formula	space group	case	functional	remark	result	observed
AuTe2I	Pmma, #51	uniaxial [010] strain of -2.4%	DFT (PBEsol)	-	volume 30 Å3/atom	unstrained AuTe2I (Pmma): volume = 30.24 Å³/atom (diffraction)
Pr3InN	Pm-3m, #221	+1.6% equibiaxial strain in (001)	DFT (PBEsol)	-	density of states within about 0.2 eV of the Fermi energy 4.886 states/eV per atom; spin polarization near EF 88.02 %; maximum spin magnetic moment on a single atom 2.009 μB; total energy per atom referenced to zero strain 1.998 meV atom⁻¹; average in-plane stress (σxx + σyy)/2 (tensile > 0) 2.096 GPa	-
perovskite-type Sc3BIn	-	-	DFT (PBE)	-	density of states within about 0.2 eV of the Fermi energy 0.957 states/eV per atom; arithmetic mean of the Voigt and Reuss shear moduli 54.90 GPa; VRH-averaged elastic modulus E 133.4 GPa; second-order elastic constant C11 160.9 GPa; second-order elastic constant C12 36.54 GPa; second-order elastic constant C44 50.51 GPa	-
defect chalcopyrite CdGa2Te4	I-4	-	PBE+D3	-	compression modulus 28 GPa	-
PrLa3Fe5Sb8	Amm2, #38	-	DFT (PBE)	-	volume 24 Å3/atom	-
cubic perovskite RbPbI3	-	-	PBE+SOC	-	ΔEf -1.0 eV/atom	-
ScAlO3	R32	-	HSE06 hybrid DFT	-	theoretical smallest direct gap 6.391 eV	-
Pb2GaNbO6	P4/mmm	+1% biaxial strain in the (100) plane, other dimensions held	HSE06@PBE	-	theoretical smallest direct gap 2.816 eV	-
BiCuSeO	P4/nmm	-1.6% uniaxial strain along [100]	PET-MAD-S 1.6 (machine-learned potential)	-	total energy per atom referenced to zero strain 1.395 meV atom⁻¹; longitudinal stress in uniaxial tension (+) or compression (−) -1.586 GPa	-
LiTaN2	R-3m, #166	-	PET-OMat-S (machine-learned potential)	without LO-TO splitting	highest optical phonon frequency at Γ 740 1/cm	-
antiperovskite Co3SnC	-	FM	WC	-	theoretical bandgap 0.0 eV	-
WReS4	-	atomically thin sheet, +2% in-plane uniaxial strain perpendicular to the shortest lattice vector, other dimensions fixed	r2SCAN meta-GGA	-	density of states within about 0.2 eV of the Fermi energy 0.431 states/eV per atom	-
Ca2H3PO6	P-62m, #189	-	r2SCAN+D3(BJ)-ATM	-	static dielectric constant ε0 12	-
Ba2SnTiO6	P4/mmm, #123	+1.6% equibiaxial strain in (001)	PET-OMAD-S (machine-learned potential)	-	total energy per atom referenced to zero strain 6.416 meV atom⁻¹; average in-plane stress (σxx + σyy)/2 (tensile > 0) 4.692 GPa	-
β-Li2BeSiO4	-	uniaxial [010] strain of +1.5%	DFT (PBEsol)	-	total energy per atom referenced to zero strain 0.948 meV atom⁻¹; longitudinal stress in uniaxial tension (+) or compression (−) 2.588 GPa	-
TaVCN	P31m, #157	uniaxial [11-20] strain of -1.5%	r2SCAN meta-GGA	-	volume 10 Å3/atom	-
rhombohedral LaAlO3	R-3c	-	vdW-DF	-	volume 12 Å3/atom	volume = 11.05 Å³/atom (diffraction)
CoAl	R-3m	no spin	DFT (PBE)	-	volume 12 Å3/atom	-
Si2GeN4	P21/m	+2% uniaxial strain along [010], other dimensions held	PET-OMAD-S+D3(BJ) (machine-learned potential)	without LO-TO splitting	highest optical phonon frequency at Γ 991 1/cm	-
GdHgTl	P63/mmc, #194	-	MACE-MPA-0 (machine-learned potential)	-	volume 26 Å3/atom	-
CoPd3Ge2Si2	Pm, #6	-	PET-OMat-S (machine-learned potential)	-	lowest zone-center optical phonon frequency (negative if imaginary) 93.41 1/cm	-
Pb2SnGe	P-4m2, #115	-	WC	-	ΔEf 0.2 eV/atom	-
FeAuNi2	Pmma, #51	-	PET-OMat-S (machine-learned potential)	without LO-TO splitting	highest optical phonon frequency at Γ 249 1/cm	-
Ge2Si	C2/m, #12	-	DFT (PBE)	-	volume 23 Å3/atom	-
VTiCN	Cm	-	MACE-MPA-0 (machine-learned potential)	-	volume 9 Å3/atom	-
NbW5	Cmmm, #65	3 GPa	PET-MAD-S 1.6 (machine-learned potential)	-	volume 16 Å3/atom	-
In2GaPAs2	P3m1, #156	-	PET-OMAD-S (machine-learned potential)	-	ΔEf -0.2 eV/atom	-
ScCu2GaO4	P-3m1, #164	-	SevenNet-l3i5 (machine-learned potential)	-	ΔEf -1.8 eV/atom	-
TiSi2GeO8	P-1, #2	4 GPa	r2SCAN meta-GGA	-	a 4.332 Å; b 5.118 Å; unit-cell edge length c 5.127 Å; ρ 4.853 g cm⁻³; mean nearest-neighbour (NN) spacing 1.786 Å; minimum first-shell coordination distance d_min of Si 1.745 Å	-
Sc3InAl2N6	C2	-3% uniaxial strain along [001]	DFT (PBEsol)	-	theoretical bandgap 1.0 eV	-
NiSi2	Fm-3m, #225	-	DFT (PBEsol)	-	density of states within about 0.2 eV of the Fermi energy 0.298 states/eV per atom; mean Fermi velocity ⟨vF⟩ 6.649 10⁵ m/s; intraband plasma frequency ωp (isotropic average) 5.555 eV; direction-averaged ρλ 12.82 10⁻¹⁶ Ω m²	plasma energy = 4.6 eV (Drude fit to optical constants)
Na3BiO4	I-42m, #121	-	PET-OMat-S (machine-learned potential)	without LO-TO splitting	highest optical phonon frequency at Γ 593 1/cm	-